CaCO$_{3}$ (calcium carbonate) (Pnma), -0.8% biaxial strain in the (001) plane by r2SCAN => volume per atom 12.4 A^3/atom [lab value: unstrained CaCO3 (Pnma): volume 11.35 Å³/atom (diffraction)]
PdCo$_{2}$Si$_{6}$ (P-3m1) by PBEsol => density of electronic states g(E) within roughly 0.2 eV on either side of the Fermi level 0.259 states/eV per atom
zinc blende gallium phosphide, -3% biaxial strain in the (001) plane, other dimensions held by PBE => ε$_{s}$ 12.1 [lab value: unstrained GaP (zinc blende, F-43m): static permittivity 11.11 (300 K)]
KAgCl$_{2}$ (potassium dichloroargentate) (P4/mmm) by PET-OMat-S (machine-learned potential) (remark: without LO-TO splitting) => highest optical phonon frequency at Γ 223 1/cm
W$_{2}$MoReS$_{8}$ (P3m1), +0.8% biaxial strain in the (11-20) plane by optB88-vdW => density of electronic states g(E) within roughly 0.4 eV on either side of the Fermi level 0.253 states/eV per atom
AgScPt3O8 (R3m) by PBEsol => E$_{form}$ -1.06 eV/atom
ZrTaSe$_{4}$, ultrathin sheet, +0.8% biaxial strain in its plane by PBE => density of electronic states g(E) within roughly 0.2 eV on either side of the Fermi level 0.390 states/eV per atom
Ba$_{4}$P$_{2}$FCl (C2/m), +1% biaxial strain in the (010) plane by PBE+D4 => volume per atom 33.4 A^3/atom
La2FeAlO6 (P4/mmm) by PBE (remark: doubtful) => maximum spin magnetic moment on a single atom 2.117 Bohr magnetons
sinoite (disilicon dinitride oxide), -3.6% biaxial strain in the (010) plane by PET-OMAD-S+D3(BJ) (machine-learned potential) => lowest zone-center optical phonon frequency (negative if imaginary) 97.89 1/cm
w-boron nitride (P6$_{3}$mc), +1.5% biaxial strain in the (10-10) plane, other dimensions held by GFN1-xTB (tight binding) => energy relative to the unstrained structure 8.376 meV atom⁻¹, average in-plane stress (σ$_{xx}$ + σ$_{yy}$)/2 (tensile > 0) 14.68 GPa
L12 MnZn$_{3}$ (Pm-3m) by PBEsol (remark: not the ground state) => density of electronic states g(E) within roughly 0.2 eV on either side of the Fermi level 0.539 states/eV per atom, average Fermi velocity 4.669 10⁵ m/s, spin polarization near the Fermi level -8.94 %, maximum spin magnetic moment on a single atom 2.471 Bohr magnetons [lab value: MnZn3 (α): ordered moment 2.5 μB (for Mn, neutron diffraction)]
MnCoNi$_{2}$ (Pmmm), -2.4% biaxial strain in the (001) plane by PW91 (remark: not the ground state) => density of electronic states g(E) within roughly 0.2 eV on either side of the Fermi level 1.282 states/eV per atom, average Fermi velocity 2.014 10⁵ m/s, spin polarization near the Fermi level 7.18 %, maximum spin magnetic moment on a single atom 2.418 Bohr magnetons
SnSiO$_{4}$ (P2$_{1}$/c), -1% uniaxial strain along [100] by PBEsol => reciprocal of the direction-averaged inverse hole effective mass 1.419 m_0, energy relative to the unstrained structure 0.849 meV atom⁻¹, uniaxial tensile stress (negative in compression) -2.484 GPa
TaW$_{2}$O$_{8}$ (Amm2), +1.6% uniaxial strain along [010], other dimensions held by PBE => computed band gap 0.00 eV
Hg$_{2}$Zn$_{2}$S$_{3}$Se (P3m1) by PET-OMat-S (machine-learned potential) => volume per atom 24.4 A^3/atom